Computed values

[PBE+U] wurtzite MnO (P63mc): magnetic moment per atom = 0.00 μ_B/atom
[DFT (r2SCAN)] CsCl-type AlNi: volume = 11.7 Å³/atom; vs measured: volume = 11.96 Å³/atom (diffraction)
[DFT (r2SCAN)] SrH2SiO4 (I-42d): formation energy from the elements = -2.42 eV per atom
[DFT (r2SCAN)] Na2Mn8O9 (I-4m2): highest magnetic moment on any atom = 3.91 μ_B, saturation magnetic polarisation J_s = 0.00 T, lowest energy among non-FM spin configurations, referenced to FM = -244 meV per magnetic atom
[r2SCAN+U] MoCrO3 (R-3, no. 148): mass per unit volume = 6.02 g cm⁻³, energy relative to the most stable decomposition products = 2 meV per atom
[DFT (r2SCAN)] CsCo2S2 (I4/mmm): formation energy from the elements = -0.72 eV per atom
[DFT (r2SCAN)] Heusler TiCo2Si: formation energy from the elements = -0.69 eV per atom; vs measured: formation enthalpy = -245 kJ/mol, or -0.636 eV per atom (give or take 0.018, at 298 K, by direct synthesis calorimetry)
[DFT-PBEsol] RhHf (Pm-3m, no. 221): magnetic moment per atom = 0.00 μ_B/atom
[DFT (r2SCAN)] Y2CBr (P63/mmc): formation energy from the elements = -1.16 eV per atom
[DFT (r2SCAN)] C1b NiMnSb: magnetic moment per atom = 1.35 μ_B/atom; vs measured: saturation moment per atom = 1.33 μB (C1_b half-Heusler)
[DFT (r2SCAN)] Ni4ScB (P6/mmm, no. 191): mass per unit volume = 7.03 g cm⁻³, energy relative to the most stable decomposition products = 18 meV per atom, crystal binding energy relative to isolated atoms = 5.25 eV per atom, electronic density of states at the Fermi level N(E_F) = 0.42 per eV per atom
[DFT (r2SCAN)] Mn2LaSi2 (I4/mmm, no. 139): magnetic moment per atom = 0.00 μ_B/atom; vs measured: saturation moment per atom = 0.616 μB (ThCr2Si2 type, powder, 4.2 K, at 20 kOe, Faraday method)
[DFT (r2SCAN)] α-YSF (P4/nmm): mass per unit volume = 4.77 g cm⁻³, energy relative to the most stable decomposition products = -16 meV per atom; vs measured: density = 4.79 g/cm³ (tetragonal PbFCl type, X-ray density)
[DFT (r2SCAN)] corundum-type Cr2O3: smallest commensurate supercell area on Fe(001) with at most 2% strain = 172 Å², epitaxial strain on Fe(001) (best simple match) = 15.6 %
[DFT (r2SCAN)] Zn2Lu3P3O2 (P3m1, no. 156): magnetic moment per atom = 0.00 μ_B/atom
[DFT (r2SCAN)] Co2O5P (I41/amd, no. 141): highest magnetic moment on any atom = 2.68 μ_B, saturation magnetic polarisation J_s = 0.00 T, magnitude of the spin polarisation of the Fermi-level density of states = 0.0 %, lowest energy among non-FM spin configurations, referenced to FM = -122 meV per magnetic atom
[DFT (r2SCAN)] Cr3O2 (Cccm, no. 66): formation energy from the elements = -1.18 eV per atom
[r2SCAN+U+rVV10] cubic MnCsCl3: magnetic moment per atom = 0.00 μ_B/atom
[DFT (r2SCAN)] Co2KS2 (I4/mmm, no. 139) (remark: the magnetic order is undecided): magnetic moment per atom = 0.00 μ_B/atom
[DFT (r2SCAN)] Li2CsCl3 (Immm, no. 71) (remark: the crystal is unstable): oxidation potential vs. Li metal = 3.90 V
[DD-r2SCANH with spin-orbit coupling] Ag6Mo2O7IF3 (P3m1): DD-r2SCANH minimum direct gap minus fundamental gap = 0.40 eV
[DFT (r2SCAN)] ZnNiMn (P-4m2, no. 115): misfit strain for the best simple symmetry-preserving match to MgAl2O4(001) = 1.6 %
[DFT-PBEsol] CmNiSnH2 (P63/mmc, no. 194): energy to promote an f electron to empty band states (Hubbard-I limit) = 3.7 eV
[DFT (r2SCAN)] rhombohedral FeLaO3: volume = 12.1 Å³/atom; vs measured: FeLaO3 (Pnma): volume = 12.10 Å³/atom (50 K, diffraction)